DFT results

| Crystal | Symmetry | Functional | Result | experiment |
|---|---|---|---|---|
| K₃Si₃B₂O₁₀Cl | P1 | DFT-HSE06 | calculated min. direct gap 6.68 eV | - |
| α-ZrI₂ | P2₁/m | DFT-HSE06 | calculated min. direct gap 0.74 eV | band gap = 0.1 eV (α (β-MoTe2 type), approximate, electrical) |
| MgKSb | P4/nmm | DFT-HSE06 | calculated min. direct gap 1.90 eV | - |
| K3AuS3 | P42/mnm | DFT-HSE06 | calculated min. direct gap 2.33 eV | - |
| Cd₃AgRbTe₄ | Cm | DFT-HSE06 | calculated min. direct gap 1.41 eV | - |
| NbO₃CN | C2 | DFT-HSE06 | calculated min. direct gap 3.52 eV | - |
| AuLiNa₂Te₂ | Ibam | r²SCAN+rVV10 | calculated min. direct gap 2.72 eV | - |
| Cu₃P | Pm3̄m | DFT-HSE06 | calculated min. direct gap 1.27 eV | - |
| MgTe | Fm-3m | DFT-HSE06 | calculated min. direct gap 3.08 eV; ρ 4.83 g cm⁻³; E_hull (compound itself excluded from the hull) 70 meV atom⁻¹ | MgTe (F-43m): band gap = 3.6 eV; MgTe (phase not stated): density = 3.86 g/cm³ |
| TiRb₂O₃ | Cmce | DFT-HSE06 | calculated min. direct gap 5.68 eV | - |
| Th₂O₉P₂ | Cmce | DFT-r2SCAN | calculated min. direct gap 5.76 eV | - |
| Sn₂ClF₃ | P2₁3 | DFT-HSE06 | calculated min. direct gap 4.56 eV | - |